Computed values

As measured, SnSSe (alloy, P-3m1) has a band gap of 1.59 eV (nanostructure, diffuse reflectance). When substitutional nitrogen on the sulfur site (N_S) (site 2 of 3) in SnSSe [P3m1, #156] (1 of 12 replaced) is calculated with HSE06+D3(BJ) (remark: doubtful), the computed widest gap near the Fermi level is 0.929 eV.

We ran r2SCAN+rVV10 on substitutional indium on the gallium site (In_Ga) (4-fold site) in inverse spinel MgGa2O4 [Imma, #74] (1 of 16 replaced) and found that its computed widest gap near the Fermi level is 3.316 eV and its computed gap between filled and empty levels is 3.316 eV.

In the lab, undoped CaCl2 (Pnnm) shows a band gap of 10.5 eV (single crystal, XPS and quantum yield). We ran HSE06@PBE on substitutional bromine on the chlorine site (Br_Cl) in orthorhombic CaCl2 [Pnnm, #58] (1 of 16 replaced) and found that its computed widest gap near the Fermi level is 6.725 eV and its computed gap between filled and empty levels is 6.725 eV.

We ran PBEsol on the neutral sulfur vacancy (V_S) (site 1 of 2) in Cd3SSe2 [Cm, #8] (supercell size: 36 atoms) and found that its computed widest gap near the Fermi level is 1.227 eV and its computed gap between filled and empty levels is 1.227 eV.

We ran PBE on a neutral Al vacancy in GaAlN2 [P3m1] (36-atom cell) and found that its computed widest gap near the Fermi level is 2.390 eV and its computed gap between filled and empty levels is 0.196 eV.

When substitutional gallium on the cadmium site (Ga_Cd) (site 3 of 3) in ordered Cd0.6Hg0.2Zn0.2Te [Cm, #8] (1 of 9 replaced) is calculated with PBE, the computed widest gap near the Fermi level is 0.310 eV and the computed gap between filled and empty levels is 0.000 eV.

When Hf3Ge3N8 [Imm2, #44] is calculated with PBEsol, the computed widest gap near the Fermi level is 0.800 eV and the computed gap between filled and empty levels is 0.800 eV.

As measured, undoped SiC (4H, P63mc) has a band gap of 3.26 eV (indirect). We ran PBEsol on substitutional phosphorus on the carbon site (P_C) (site 2 of 2) in 4H-SiC (1 of 16 replaced) and found that its computed widest gap near the Fermi level is 0.955 eV and its computed gap between filled and empty levels is 0.000 eV.